anatase (titanium dioxide), at 2.5 GPa / LDA / direction-averaged hole mass mh (harmonic mean) 1.323 m_e [experimental value: TiO2 (anatase, I41/amd) at ambient pressure: hole mass = 0.8 m_e (298 K)]
RbS3Cl (R3m, no. 160) / r²SCAN (remark: doubtful) / direction-averaged hole mass mh (harmonic mean) 3.072 m_e
zinc-blende beryllium telluride, +2% uniaxial strain along [111], other dimensions held / RPBE+D3 / direction-averaged hole mass mh (harmonic mean) 0.277 m_e
Na3As-type sodium antimonide, -1% biaxial strain in the (0001) plane / rSCAN / direction-averaged hole mass mh (harmonic mean) 0.320 m_e / strain energy 1.129 meV atom⁻¹ / average in-plane stress (tensile positive) -0.615 GPa
sphalerite (zinc sulfide), at 6 GPa / AM05 / direction-averaged hole mass mh (harmonic mean) 0.369 m_e [experimental value: ZnS (zincblende, F-43m) at ambient pressure: hole mass = 0.59 m_e (300 K)]
Al3PAsSb (Imm2) / PBEsol / direction-averaged hole mass mh (harmonic mean) 0.239 m_e / VRH shear modulus G 36.41 GPa / Hill-averaged Young's modulus 92.90 GPa / VRH Poisson's ratio 0.276 / empirical-model Hv 5.498 GPa
B2NP (P-4m2), -1% biaxial strain in the (001) plane / MS2 / direction-averaged hole mass mh (harmonic mean) 0.346 m_e
iron pyrite (FeS2), at 15 GPa / PBEsol (remark: doubtful: the gap is so narrow that the bands may be inverted) / direction-averaged hole mass mh (harmonic mean) 1.526 m_e
ScAl2N3 (P3m1), +2% uniaxial strain along [0001] / PBEsol (remark: doubtful) / direction-averaged hole mass mh (harmonic mean) 1.014 m_e
GaAl2N3 (I4/mmm, no. 139), -1.5% biaxial strain in the (100) plane / r²SCAN (remark: doubtful) / direction-averaged hole mass mh (harmonic mean) 0.718 m_e
zinc-blende cadmium telluride (F-43m, no. 216), +1% biaxial strain in the (001) plane / GLLB-SC / direction-averaged hole mass mh (harmonic mean) 0.194 m_e [experimental value: unstrained CdTe (zincblende, F-43m): hole mass = 0.66 m_e (77 K)]
NaInSe2 (R-3m, no. 166), on the lattice of NaInS2 / LDA / direction-averaged hole mass mh (harmonic mean) 0.582 m_e
Ga3P2As (I-4m2, no. 119) / PBE / direction-averaged hole mass mh (harmonic mean) 0.177 m_e
rock-salt strontium sulfide (Fm-3m, no. 225) / LDA (VWN) / direction-averaged hole mass mh (harmonic mean) 0.488 m_e
w-boron nitride, -0.8% biaxial strain in the (11-20) plane / PBEsol / direction-averaged hole mass mh (harmonic mean) 0.691 m_e / VRH shear modulus G 398.2 GPa / Hill-averaged Young's modulus 900.3 GPa / strain energy 2.524 meV atom⁻¹ / average in-plane stress (tensile positive) -8.508 GPa [experimental value: unstrained BN (cubic, F-43m): shear modulus = 405 GPa (polycrystal, 298 K); unstrained BN (hexagonal, P63/mmc): Young's modulus = 84 GPa (ceramic, hot-pressed, parallel direction)]
fluorite-type strontium fluoride, at 5 GPa / PBE / direction-averaged hole mass mh (harmonic mean) 2.174 m_e
KMgH3 (Pm-3m) / mBJ / direction-averaged hole mass mh (harmonic mean) 1.121 m_e
3C-silicon carbide (F-43m, no. 216), +2% uniaxial strain along [110] / PBEsol / direction-averaged hole mass mh (harmonic mean) 0.491 m_e / VRH shear modulus G 184.2 GPa / Hill-averaged Young's modulus 427.7 GPa / strain energy 5.535 meV atom⁻¹ / axial stress under uniaxial loading (tensile positive) 8.672 GPa [experimental value: unstrained SiC (3C, F-43m): hole mass = 0.45 m_e; unstrained SiC (zinc blende (3C, beta), F-43m): shear modulus = 192 GPa (quoted earlier experiment); unstrained SiC (β, zincblende, F-43m): Young's modulus = 480 GPa]
ScAgO2 (P63/mmc, no. 194) / revTPSS / direction-averaged hole mass mh (harmonic mean) 1.658 m_e
rock-salt magnesium oxide, -1.2% biaxial strain in the (111) plane / PBEsol / direction-averaged hole mass mh (harmonic mean) 0.848 m_e / VRH shear modulus G 132.3 GPa / Hill-averaged Young's modulus 315.4 GPa / strain energy 3.402 meV atom⁻¹ / average in-plane stress (tensile positive) -4.911 GPa [experimental value: unstrained MgO (Fm-3m): Young's modulus = 310 GPa (ceramic, 298 K); unstrained MgO (periclase, Fm-3m): shear modulus = 132 GPa (298 K, polycrystalline average)]
rutile SnO2 (P42/mnm) / PBEsol / direction-averaged hole mass mh (harmonic mean) 1.415 m_e / VRH shear modulus G 86.83 GPa / Hill-averaged Young's modulus 226.1 GPa / C11 226.8 GPa / C12 162.2 GPa [experimental value: shear modulus = 101 GPa (single crystal, Voigt-Reuss-Hill average of ultrasonic elastic constants), Young's modulus = 263 GPa (298 K), C11 = 262 GPa (single crystal, ultrasonic pulse superposition), C12 = 177.2 GPa (cassiterite (rutile structure), 298 K)]
InBN2 (P-4m2, no. 115) / PBEsol / direction-averaged hole mass mh (harmonic mean) 0.294 m_e / VRH shear modulus G 113.6 GPa / Hill-averaged Young's modulus 290.6 GPa / C11 397.5 GPa / C12 73.52 GPa
zinc-blende aluminum antimonide, +1.5% uniaxial strain along [111] / optB88-vdW / direction-averaged hole mass mh (harmonic mean) 0.160 m_e / strain energy 1.839 meV atom⁻¹ / axial stress under uniaxial loading (tensile positive) 1.317 GPa [experimental value: unstrained AlSb (F-43m): hole mass = 0.4 m_e (mean value)]
BaSr2Al3Ge3H3 (R3, no. 146) / PBEsol / direction-averaged hole mass mh (harmonic mean) 0.748 m_e / VRH shear modulus G 41.12 GPa / Hill-averaged Young's modulus 97.57 GPa / highest zone-center phonon frequency of the computed cell 1224 1/cm / ΔE_mix vs. P3m1 BaAlGeH and P3m1 SrAlGeH 2.073 meV atom⁻¹ / VRH Poisson's ratio 0.186
CaF2 (Fm-3m), -1% biaxial strain in the (111) plane / LDA / direction-averaged hole mass mh (harmonic mean) 1.886 m_e
zinc-blende GaAs (F-43m), +1.5% uniaxial strain along [001] / GLLB-SC / direction-averaged hole mass mh (harmonic mean) 0.088 m_e [experimental value: unstrained GaAs (zincblende, F-43m): hole mass = 0.45 m_e]
Ca3SbCl3 (Pm-3m, no. 221) / PBEsol / direction-averaged hole mass mh (harmonic mean) 0.338 m_e / VRH shear modulus G 22.50 GPa / Hill-averaged Young's modulus 55.67 GPa / C11 84.69 GPa / C12 10.59 GPa
LiAg3Br4 (Pm-3m, no. 221) / PBEsol / direction-averaged hole mass mh (harmonic mean) 0.555 m_e / VRH shear modulus G 11.78 GPa / Hill-averaged Young's modulus 32.60 GPa / highest zone-center phonon frequency of the computed cell 136.8 1/cm / ΔE_mix vs. Fm-3m AgBr and Fm-3m LiBr 8.121 meV atom⁻¹ / VRH Poisson's ratio 0.384
cubic potassium hexafluorosilicate (Fm-3m, no. 225) / PBE (remark: doubtful) / direction-averaged hole mass mh (harmonic mean) 5.922 m_e
Ga2ScN3 (I-4m2) / optB88-vdW / direction-averaged hole mass mh (harmonic mean) 0.960 m_e
zinc-blende SiGe / optB86b-vdW / direction-averaged hole mass mh (harmonic mean) 0.142 m_e
scheelite-type strontium molybdate (I41/a, no. 88) / r²SCAN / direction-averaged hole mass mh (harmonic mean) 2.469 m_e